Compound; Space group; Case; expt.; Functional; Remark; Result
Zr3HfO8; Amm2; neutral Hf_Zr (site 2 of 2), 24-atom cell; -; PBE0@PBE; -; "calculated widest gap near the Fermi level 6.930 eV; calculated gap between filled and empty levels 6.930 eV"
Mg2SnSiN4; I-4; S_N, 1 in 16; -; mBJ; -; "calculated widest gap near the Fermi level 2.800 eV; calculated gap between filled and empty levels 0.000 eV"
gamma-InSe; R3m; -; band gap 1.32 eV (rhombohedral, indirect); PBE+D3(BJ); -; "calculated widest gap near the Fermi level 0.363 eV; calculated gap between filled and empty levels 0.363 eV"
rhombohedral tetraaluminium tricarbide; -; neutral C_Al (4-fold site), under -1.5% of biaxial strain in the (0001) plane, 28-atom cell; undoped Al4C3 (R-3m): band gap 3.0 eV (approximate value); HSE; doubtful; "calculated widest gap near the Fermi level 0.664 eV; net spin moment of the cell 0.997 μB"
LaSc2S4I; P4/mmm; -; -; GGA-PBE; -; "calculated widest gap near the Fermi level 0.779 eV; calculated gap between filled and empty levels 0.779 eV"
Rb2MnTe2; C2/c; neutral V_Mn, 30-atom cell; -; RPBE; -; "calculated widest gap near the Fermi level 0.884 eV; calculated gap between filled and empty levels 0.000 eV"
KRbSn2O3; R-3m; In_Sn, 1 in 8; -; GGA-PBEsol; -; "calculated widest gap near the Fermi level 0.747 eV; calculated gap between filled and empty levels 0.000 eV"
Ta3NbO10; Pm; neutral Nb-on-Ta antisite (site 3 of 3), 28-atom cell; -; GGA-PBEsol; -; "calculated widest gap near the Fermi level 1.744 eV; calculated gap between filled and empty levels 1.744 eV"
MgMnSeTe; Pm; -; -; RPBE; -; "calculated widest gap near the Fermi level 0.300 eV; calculated gap between filled and empty levels 0.300 eV"
GeSi5N8; Pm; -; -; r2SCAN0; -; "calculated widest gap near the Fermi level 6.763 eV; calculated gap between filled and empty levels 6.763 eV"
MgZn2Te3; P3m1; -; -; HSE; -; "calculated widest gap near the Fermi level 2.235 eV; calculated gap between filled and empty levels 2.235 eV"
Mg3Zn2CdO6; P31m; Ga_Zn, 1 in 6; -; vdW-DF-C09; -; "calculated widest gap near the Fermi level 1.332 eV; calculated gap between filled and empty levels 0.000 eV"
InGaO3; R32; Mo_In, 1 in 8; undoped InGaO3 (β-Ga2O3 type, C2/m): band gap 3.3 eV (approximate); GGA-PBE; -; "calculated widest gap near the Fermi level 1.573 eV; calculated gap between filled and empty levels 0.000 eV"
GeSi2N4; Imma; -; -; HSE; -; "calculated widest gap near the Fermi level 3.248 eV; calculated gap between filled and empty levels 3.248 eV"
MgBrI; -; ultrathin sheet; -; HSE; -; "calculated widest gap near the Fermi level 4.604 eV; calculated gap between filled and empty levels 4.604 eV"
hafnium zirconate; I41/a; neutral Zr_Hf, 24-atom cell; -; GGA-PBE; -; "calculated widest gap near the Fermi level 4.306 eV; calculated gap between filled and empty levels 4.306 eV"
Ga2BP3; Cc; neutral V_P (site 3 of 3), 36-atom cell; -; LDA; -; "calculated widest gap near the Fermi level 0.686 eV; calculated gap between filled and empty levels 0.000 eV"
AlBN2; R3m; -; -; HSEsol; -; "calculated widest gap near the Fermi level 4.111 eV; calculated gap between filled and empty levels 4.111 eV"
BNT; R3; Nb_Ti (6-fold site), 25% Nb; undoped Bi0.5Na0.5TiO3 (rhombohedral perovskite, R3c): band gap 3.07 eV (powder, UV-vis absorption); HSE; -; "calculated widest gap near the Fermi level 3.420 eV; calculated gap between filled and empty levels 0.000 eV; largest spin moment on one atom 0.234 μB"
Sc3InN4; I4/mmm; -; -; r2SCAN+SOC; -; "calculated widest gap near the Fermi level 0.972 eV; calculated gap between filled and empty levels 0.972 eV"
Ge2SSe; Pmn21; neutral Ge_i, 32-atom cell; undoped Ge2SSe (alloy, Pnma): band gap 1.28 eV (optical absorption); r²SCAN; -; "calculated widest gap near the Fermi level 0.410 eV; calculated gap between filled and empty levels 0.410 eV"
In2SeS; Pmn21; -; -; r2SCAN+D3(BJ); doubtful; "calculated widest gap near the Fermi level 1.174 eV; calculated gap between filled and empty levels 1.174 eV"
BiSbSe3; -; neutral V_Bi in a sheet, 20-atom cell; -; LDA; doubtful: the moment doesn't fit the electron count, so bands are partly filled on this k-mesh; "calculated widest gap near the Fermi level 0.448 eV; calculated gap between filled and empty levels 0.000 eV"
Mg3Zn2O5; C2/m; -; -; GGA-PBE; -; "calculated widest gap near the Fermi level 2.565 eV; calculated gap between filled and empty levels 2.565 eV"
WMo3S4Se4; Cm; -; -; HSE06@PBE; -; "calculated widest gap near the Fermi level 1.262 eV; calculated gap between filled and empty levels 1.262 eV"
GeSi3C4; P3m1; In substituting for Si (site 2 of 3), 16.7% In; -; r²SCAN; -; "calculated widest gap near the Fermi level 0.838 eV; calculated gap between filled and empty levels 0.000 eV"
K2ClBr; R-3m; -; -; r²SCAN; -; "calculated widest gap near the Fermi level 5.214 eV; calculated gap between filled and empty levels 5.214 eV"
Cu2InAlO4; C2/m; under -0.5% of biaxial strain in the (001) plane (on the ordered crystal's own axes); -; HSE; -; "calculated widest gap near the Fermi level 2.386 eV; calculated gap between filled and empty levels 2.386 eV"
WMoO6; P4mm; -; -; HSE; -; "calculated widest gap near the Fermi level 1.128 eV; calculated gap between filled and empty levels 1.128 eV"
Zr3GeO8; I-42m; In_Zr (8-fold site), 1 in 6; -; HSE; -; "calculated widest gap near the Fermi level 5.330 eV; calculated gap between filled and empty levels 0.000 eV"
LiBSiO4; No. 82; zinc-on-boron substitution, 1 in 5; -; PBE0; -; "calculated widest gap near the Fermi level 6.856 eV; calculated gap between filled and empty levels 0.000 eV; net spin moment of the cell 1 μB; largest spin moment on one atom 0.171 μB"
Mo2S3Se; Pmn21; -; Mo2S3Se (alloy, P63/mmc): optical gap 1.79 eV (1 layer, photoluminescence); LDA; -; "calculated widest gap near the Fermi level 0.715 eV; calculated gap between filled and empty levels 0.715 eV"